compound	symmetry	system	expt.	method	remark	result
calcite-type GaBO3	-	-	-	HSE06@PBE	-	calculated smallest direct gap 5.553 eV
CsCl-type AuLi	-	-	-	SevenNet-l3i5 (machine-learned potential)	-	volume 15.4 Å³/atom
Ru2Sr3O7	I4/mmm, #139	under uniaxial strain of -3% in the [110] direction	-	PBEsol	doubtful	largest spin moment on one atom 0.553 μB; energy relative to the unstrained cell 1.533 meV/atom
Ge5SSeTe3	Cm	+2% uniaxial strain along [010]	-	PBE	-	longest distance from Se to its first shell of neighbours 2.718 Å; mean transverse strain -0.623 %
Y2InGaO6	P-6m2	at 6 GPa	-	PBE	-	change in volume -3.640 %
Hg2SO4	P2/c, #13	(001)-plane biaxial strain: -3%, cell clamped out of plane	-	vdW-DF2	-	calculated band gap 1.57 eV
Sn2ZrTe6	-	two-dimensional (2D) nanosheet	-	PBE	-	density of states within about 0.2 eV of the Fermi level 0.382 states/eV per atom
KNbO3	Pm-3m	-	KNbO3 (P4mm): volume = 12.98 Å³/atom (diffraction)	MACE-MPA-0 (machine-learned potential)	-	volume 13.4 Å³/atom
V2WHfO8	P2, #3	-	-	PBE	-	density of states within about 0.4 eV of the Fermi level 0.535 states/eV per atom; spin polarisation near the Fermi level 86.61 %; largest spin moment on one atom 1.481 μB
olivine-type SnMg2S4	-	-	-	PBE	-	volume 22.3 Å³/atom
Nb2O5	Pmmn, #59	+1.5% biaxial strain parallel to (010)	-	PBE	-	hole mass (harmonic mean over directions) 2.079 m_e
Bi	P6_3/mmc, #194	-	Bi (R-3m): density = 9747 kg/m³ (293 K)	PBEsol	-	density 11.56 g/cm³; mean distance to the nearest neighbour 3.470 Å; lattice constant a 3.470 Å; lattice constant c 5.759 Å; shortest distance from Bi to another atom 3.470 Å
PbPtBr6	R-3m	-	-	SevenNet-l3i5 (machine-learned potential)	doubtful: it relaxed to a cell whose proportions differ from the given one's by over 8%	formation energy -0.61 eV/atom
B20 MnSi	P2_13, #198	(111)-plane biaxial strain: +3%, cell clamped out of plane	unstrained MnSi (cubic B20, P213): ordered moment = 0.4 μB (for Mn, 0 K)	LDA	-	density of states within about 0.2 eV of the Fermi level 0.876 states/eV per atom; spin polarisation near the Fermi level 4.43 %; largest spin moment on one atom 1.821 μB
Cr2NbHf2N5	R3m, #160	-3% biaxial strain parallel to (0001)	-	MACE-MPA-0 (machine-learned potential)	-	volume 10.1 Å³/atom
cubic AlP	-	+1.5% biaxial strain parallel to (001)	unstrained AlP (F-43m): band gap = 2.45 eV (300 K)	RPBE	-	calculated band gap 1.60 eV
SnZnCu2S3Se	P1, #1	-	-	r2SCAN	-	volume 20.6 Å³/atom
Al2PtRh	P4/mmm, #123	-1.5% biaxial strain parallel to (001)	-	PBEsol	-	volume 13.5 Å³/atom
H2YGaO4	Pm, #6	(001)-plane biaxial strain: -3%, cell clamped out of plane	-	PBE	-	mean electron effective mass 0.41 m_e
YScAlN3	P3m1	-	-	PBEsol	doubtful: the gap is so narrow that the bands may be inverted	hole mass (harmonic mean over directions) 0.425 m_e
BaSrFeBiO6	F-43m	-	-	optB86b-vdW	not the ground state	net magnetic moment 0.30 μB/atom
rock-salt LiH	-	under uniaxial strain of +0.8% in the [111] direction	unstrained LiH (Fm-3m): highest zone-centre phonon = 590.4 cm⁻¹ (zone-centre TO phonon)	PBEsol	without LO-TO splitting	highest zone-center phonon frequency 622 cm-1
Ba2FeSnO6	Pmmm	-	-	r2SCAN	-	density of states within about 0.4 eV of the Fermi level 0.060 states/eV per atom; spin polarisation near the Fermi level 46.01 %; largest spin moment on one atom 3.664 μB
Ga3Se2S	-	two-dimensional (2D) nanosheet, in-plane strain: +1.5%, biaxial	-	HSE06@PBE	-	calculated smallest direct gap 2.495 eV
MoGeSi	I4mm	-1.2% biaxial strain in the (110) plane	-	PBEsol	-	strain normal to the (110) plane 0.427 %
Hg2SnS3	Immm, #71	-	-	PET-MAD-S 1.6 (machine-learned potential)	-	formation energy -0.23 eV/atom
FeMnSiO4	P2_12_12_1, #19	-	-	PBE+U	-	volume 11.7 Å³/atom
Co2PdFe	I4/mmm, #139	-	-	r2SCAN	-	calculated band gap 0.00 eV
V3ZrO8	C2/m, #12	under uniaxial strain of -1% in the [010] direction	-	PBE	-	net magnetic moment 0.25 μB/atom
Al2LuLaO6	Imm2, #44	-1% biaxial strain parallel to (100)	-	PBEsol	-	volume 10.3 Å³/atom
ZrGeO4	I-4m2	-	-	PBE	-	elastic constant C33 241.7 GPa; elastic constant C44 41.91 GPa; Poisson's ratio (Hill average) 0.352; longitudinal speed of sound in a polycrystal 6.959 km/s; transverse speed of sound in a polycrystal 3.322 km/s; elastic Debye temperature 475.1 K
Fe2RuScO6	R3, #146	-	-	LDA	doubtful	net magnetic moment 0.10 μB/atom